{"compound": "hexagonal SeZn", "lab value": "band gap 2.8 eV (wurtzite, 300 K, direct)", "method": "WC", "theoretical lowest direct band-gap energy E_dir [eV]": 1.022}
{"compound": "Al4Cu3Ni", "space_group": "P4/mmm, No. 123", "system": "under biaxial strain of -0.75% in the (110) plane", "method": "DFT (PBEsol)", "perpendicular strain ε⊥ along the (110) normal [%]": 0.549}
{"compound": "WVS2Se2", "space_group": "P3m1", "system": "+2% biaxial strain in the (0001) plane", "method": "PBE+D3(BJ)", "DOS within ~0.2 eV of EF [states/eV per atom]": 0.255, "spin polarization near EF [%]": -56.35, "largest atomic spin magnetic moment [μ_B]": 0.760, "elastic strain energy [meV/atom]": 10.23, "mean in-plane stress σ∥ (positive = tensile) [GPa]": 4.434}
{"compound": "B4FeMnMo4", "space_group": "P4/m, No. 83", "system": "under biaxial strain of +2% in the (001) plane", "method": "DFT (PBEsol)", "net magnetic moment μ [μB per atom]": 0.40}
{"compound": "Si2TaTi", "space_group": "R-3m, No. 166", "method": "PET-MAD-S 1.6 (machine-learned potential)", "lowest optical phonon frequency at Γ (imaginary shown as negative) [cm-1]": 170.7}
{"compound": "O6TeW", "space_group": "P21/c, No. 14", "method": "PET-OMAD-S (machine-learned potential)", "mean atomic volume [Å^3/atom]": 12.7}
{"compound": "H2NaO3PTe", "space_group": "Cm, No. 8", "method": "DFT (PBEsol)", "enthalpy of formation [eV/atom]": -1.39}
{"compound": "N2NbZr", "space_group": "P-6m2, No. 187", "system": "under biaxial strain of -3% in the (0001) plane", "method": "DFT-LDA", "mean atomic volume [Å^3/atom]": 10.4}
{"compound": "MgNa2O4Si", "space_group": "C2221, No. 20", "method": "MACE-MPA-0 (machine-learned potential)", "lowest optical phonon frequency at Γ (imaginary shown as negative) [cm-1]": 57.01}
{"compound": "FePt2Ni", "space_group": "P4/mmm", "system": "-1% uniaxial strain along [001]", "method": "DFT (PBEsol)", "mean transverse strain ε_trans [%]": 0.351}
{"compound": "alpha-O5V2", "space_group": "Pmmn, No. 59", "system": "under biaxial strain of +0.5% in the (100) plane", "method": "PET-OMat-S (machine-learned potential)", "remark": "doubtful: it relaxed to a cell whose proportions differ from the given one's by over 8%", "elastic strain energy [meV/atom]": 0.172, "mean in-plane stress σ∥ (positive = tensile) [GPa]": 0.393}
{"compound": "CaSi2", "space_group": "Fm-3m, No. 225", "method": "DFT (PBEsol)", "DOS within ~0.2 eV of EF [states/eV per atom]": 0.444, "structural energy difference relative to the R-3m form [meV/atom]": 872.4}
{"compound": "CoCu", "space_group": "P3m1, No. 156", "method": "DFT (PBE)", "c-axis unscreened plasma energy [eV]": 5.521, "direction-averaged ρλ [10⁻¹⁶ Ω m²]": 8.164, "basal-plane ρλ [10⁻¹⁶ Ω m²]": 7.029, "c-axis resistivity scaling figure of merit (ρ0λ) [10⁻¹⁶ Ω m²]": 12.06}
{"compound": "Br2Li4Se2Sr", "space_group": "P4/mmm, No. 123", "system": "under uniaxial strain of -1.5% in the [110] direction", "method": "HSE06@PBE", "theoretical lowest direct band-gap energy E_dir [eV]": 3.737}
{"compound": "ferroelectric orthorhombic HfO2", "system": "under biaxial strain of +1% in the (001) plane", "lab value": "unstrained HfO2 (P21/c): highest zone-centre phonon 773 cm⁻¹ (Raman scattering)", "method": "DFT (PBEsol)", "remark": "without LO-TO splitting", "highest optical phonon frequency at Γ [cm-1]": 722}
{"compound": "413 MAX phase AlN3Ti4", "system": "biaxially strained by +2% in the (0001) plane, cell otherwise fixed", "method": "GFN1-xTB (tight binding)", "lowest optical phonon frequency at Γ (imaginary shown as negative) [cm-1]": 54.38}
{"compound": "Sn2Pt2S7Se", "space_group": "P3m1", "method": "DFT-LDA", "mean atomic volume [Å^3/atom]": 19.4}
{"compound": "Nb3Ni20C6", "space_group": "Fm-3m", "method": "DFT (PBE)", "net magnetic moment μ [μB per atom]": 0.00}
{"compound": "GaInS2", "system": "two-dimensional structure, in the unit cell of InGaSe2", "method": "r2SCAN+rVV10", "remark": "doubtful", "directionally averaged hole effective mass (harmonic mean) [m_e]": 2.219}
{"compound": "TaPt3S2Se6", "space_group": "Pm", "system": "+1% biaxial strain in the (010) plane", "method": "PBE+D3(BJ)", "mean atomic volume [Å^3/atom]": 20.6}
{"compound": "Ir3Co5", "space_group": "Fmm2", "system": "-2.4% biaxial strain in the (100) plane", "method": "DFT (PBEsol)", "theoretical band gap [eV]": 0.00}
{"compound": "CsSb2Se4", "space_group": "P-1", "system": "+2% biaxial strain in the (001) plane", "method": "HSEsol", "theoretical lowest direct band-gap energy E_dir [eV]": 1.868}
{"compound": "HfO6Pb2Ti", "space_group": "R3m, No. 160", "method": "HSEsol", "theoretical lowest direct band-gap energy E_dir [eV]": 4.223}
{"compound": "SnSi3O8", "space_group": "Immm", "method": "SevenNet-l3i5 (machine-learned potential)", "compression modulus [GPa]": 229}